| Formula | Space group | Case | Method | Calculated direct gap E_g,dir [eV] | measured |
|---|---|---|---|---|---|
| BaN₂Se₂Sr₄ | C2/m, #12 | keeping the BaSr₄N₂S₂ lattice | AM05 | 0.958 | - |
| Al₂As₅In₃ | R3m, #160 | keeping the In₃Al₂P₅ lattice | HSE06 | 1.627 | - |
| GaAl2N3 | Imm2 | - | DD-r2SCANH | 5.308 | GaAl2N3 (alloy, P63mc): band gap 4.87 eV (film, optical transmittance and reflectance) |
| Mg2OS | Pmmn | - | DD-PBE0 | 4.884 | - |
| Br₅ClSn₂Sr | Cm, #8 | - | B1WC | 3.530 | - |
| GaAlNP | Cc | - | DD-RSH-CAM | 2.607 | - |
| MgC₂ (magnesium dicarbide) | P4₂/mnm, #136 | under biaxial strain of +0.5% in the (001) plane | PBEsol | 2.749 | - |
| Al₂GaInN₄ | Amm2, #38 | - | r2SCAN+D3(BJ)-ATM | 2.155 | - |
| TeO3 | R-3c | +1.2% biaxial strain in the (0001) plane | HSE06 | 2.864 | - |
| CdCu₂SSnTe₃ | Cm, #8 | under 1.5 GPa pressure | HISS+SOC | 1.111 | - |
| Al₂MgO₆Sn | R3, #146 | under biaxial strain of +0.5% in the (0001) plane | TASK | 5.087 | - |
| Mg₃MoP₄ | Pmn2₁, #31 | - | HSE06 | 1.439 | - |